compound & symmetry & case & functional & result & measured \\
\hline
cubic BiInCs$_{2}$I$_{6}$ & Fm-3m & (111) biaxial strain, ε$_{∥}$ = +3%, ε$_{⊥}$ = 0 & evGW0@PBEsol & computed bandgap 1.36 eV & - \\
C6H18Si2S & C2/c & - & r2SCAN+rVV10 & volume 9.9 Å3/atom & volume 10.43 Å³/atom (100 K, diffraction) \\
tetragonal Mg$_{3}$Ir$_{4}$Fe & P4/mmm & - & WC & computed bandgap 0.00 eV & - \\
orthorhombic CoFe$_{3}$ & Immm & under biaxial strain of +3% in the (010) plane & BEEF-vdW & net spin moment 2.39 Bohr magnetons per atom & unstrained CoFe3 (phase not stated): saturation moment per atom 2.5 μB (approximate peak value of Fe-Co alloys near this composition) \\